First-principles data

Task: estimate the HSEsol result for Nb on the Ta site in TiTaGe [I4/mmm] (1 in every 10 substituted).
Answer: density of states within about 0.4 eV of the Fermi energy 0.413 states/eV per atom

Task: estimate the HISS result for a (110)-oriented Zr3Ga5 surface [Cmcm] (11.0-Å-thick slab).
Answer: vacuum work function 4.3 eV

Task: estimate the HSE06 result for a neutral Hf vacancy (site 1 of 2) in Hf6C5O [C2/m] (36-atom cell).
Answer: density of states within about 0.4 eV of the Fermi energy 0.103 states/eV per atom

Task: estimate the PET-OMat-S (machine-learned potential) result for a (110)-oriented Sc3BC3 surface [P4/mmm] (11.7-Å-thick slab).
Answer: specific surface energy 1.1 J/m2

Task: estimate the BEEF-vdW result for Sc on the Ag site in silver indium selenide [R-3m] (25% Sc doping).
Answer: density of states within about 0.4 eV of the Fermi energy 0.250 states/eV per atom

Task: estimate the r²SCAN+rVV10 result for Ti3Pt2NiGe3 [Imm2].
Answer: formation energy -0.9 eV/atom

Task: estimate the r²SCAN result for InNO2 [P3121].
Answer: ρ_calc 4.326 g/cc, ⟨dNN⟩ 1.634 angstrom, cell length a 5.454 angstrom, c-axis lattice parameter 7.190 angstrom and avg. distance from In to its 10 NNs 2.999 angstrom

Task: estimate the r²SCAN result for As substituting for Te (site 7 of 8) in Cd3Zn5Te8 [P1] (1 in 16).
Answer: cell length a 4.367 angstrom, unit-cell parameter b 9.958 angstrom, c-axis lattice parameter 11.71 angstrom, ⟨d⟩ from the doped site to its 4 NNs 2.495 angstrom and change in average atomic volume -1.642 %

Task: estimate the PBEsol result for IrRu3Cu2 [P-3m1].
Answer: density of states within about 0.4 eV of the Fermi energy 0.931 states/eV per atom

Task: estimate the HSE06 result for a (110)-oriented NbV4Pt5 surface [P4/mmm] (7.6-Å-thick slab) (remark: doubtful: it includes the strain energy of another functional's geometry).
Answer: specific surface energy 2.8 J/m2

Q: What does SevenNet-0 (machine-learned potential) give for ScAlInGaO6 [R3]?
A: The stiffness matrix element C44 is 73.52 GPa, the ω_max(Γ) of the simulation cell is 645.9 cm^-1, the E_mix (ref. ScIn2GaO6 and ScAl2GaO6, both R3) is 3.808 meV per atom, the Poisson's ratio (Voigt–Reuss–Hill average) is 0.318, the longitudinal sound speed in the polycrystalline material is 7.292 km/s and the polycrystalline shear wave velocity is 3.767 km/s.

Q: What does LDA give for P on the N site in CrNbCN [P4/mmm] (1 in every 8 substituted) (remark: doubtful: it includes the strain energy of another functional's geometry)?
A: The substitution energy is 2.9 eV.

Task: estimate the r²SCAN result for Ag on the Pd site in Ca2PdCuP2 [P-6m2] (1 in every 4 substituted) (remark: doubtful).
Answer: density of states within about 0.4 eV of the Fermi energy 0.184 states/eV per atom

Q: What does r²SCAN give for Re on the Pd site in L12 PdCu3 [Pm-3m] (1 in every 8 substituted)?
A: The cell length a is 3.673 angstrom, the ⟨d⟩ from the doped site to its 12 NNs is 2.579 angstrom and the change in average atomic volume is 0.086 %.

Task: estimate the PBEsol result for the (001) surface of TiAl2 [I41/amd] (12.1 Å film).
Answer: vacuum work function 4.3 eV

Task: estimate the HSE06 result for KNaPdS2 [Cmc21].
Answer: theoretical minimum direct band gap 2.747 eV

Task: estimate the LDA result for Ga on a lattice site in nickel [Fm-3m] (1 in every 27 substituted).
Answer: substitution energy -1.2 eV

Q: What does HSE12s+SOC give for a (110)-oriented CaMgAuIn surface [C2/m] (8.2-Å-thick slab)?
A: The theoretical band-gap energy is 0.0 eV.

Q: What does HSE06+D3 give for AgGaP2S6 [C2]?
A: The mean interlayer d-spacing is 6.606 angstrom.

Task: estimate the PBEsol result for Sr2Ca6IrPd [Fm-3m].
Answer: density of states within about 0.4 eV of the Fermi energy 0.724 states/eV per atom

When InTe (I4/mcm) is measured, the band gap is 0.4 eV (tetragonal TlSe-type, 77 K, scanning tunnelling spectroscopy).
Q: What does HSE06 give for tetragonal indium monotelluride (remark: doubtful)?
A: The theoretical largest eigenvalue gap in the neighborhood of the Fermi level is 0.293 eV and the theoretical energy gap between occupied and unoccupied states is 0.293 eV.

Q: What does r²SCAN+D3(BJ) give for Ta2Pt3S2Se8 [C2/m]?
A: The volume per atom is 21 Å3/atom.

Task: estimate the r²SCAN result for a (110)-oriented Ru2CoCuAl4 surface [P4mm] (8.4-Å-thick slab).
Answer: net spin moment 0.1 μB/atom

Task: estimate the r²SCAN result for Ti on the Ta site in TaRuNiCu [Pmmm] (1 in every 8 substituted).
Answer: substitution energy -0.7 eV

Task: estimate the PET-OMAD-S (machine-learned potential) result for Ge on the Si site in Mn5Si3-type pentaniobium trisilicide (1 in every 12 substituted).
Answer: substitution energy 0.4 eV

Task: estimate the PBEsol+D3(BJ) result for InAl3P3As [Cm].
Answer: theoretical minimum direct band gap 1.666 eV

Q: What does HSE06 give for a neutral Pd vacancy in PbPdF4 [I4/mcm] (24-atom cell)?
A: The mean radial shift ⟨Δr⟩ of the defect's first neighbours (negative if inward) is 0.259 angstrom and the max. displacement of host atoms is 1.247 angstrom.

Q: What does PET-MAD-S 1.6 (machine-learned potential) give for Bi on the Sn site in Ag2CuSnS4 [I-4] (1 in every 4 substituted)?
A: The substitution energy is 1.2 eV.

Task: estimate the OFR2 result for Hf5ZrCo2 [Cm].
Answer: density of states within about 0.4 eV of the Fermi energy 1.183 states/eV per atom

Q: What does r²SCAN give for Ni on the Pt site (site 1 of 5) in WPt14Pd [P4/mmm] (1 in every 28 substituted)?
A: The cell length a is 5.568 angstrom, the c-axis lattice parameter is 7.811 angstrom, the ⟨d⟩ from the doped site to its 12 NNs is 2.752 angstrom and the change in average atomic volume is -0.698 %.

Task: estimate the PBEsol result for TlAsSe3 [P21].
Answer: CBM effective mass 0.23 m_e

Task: estimate the PET-OMat-S (machine-learned potential) result for P substituting for N in beta-TaNO [P21/c] (1 in 16).
Answer: substitution energy 4.5 eV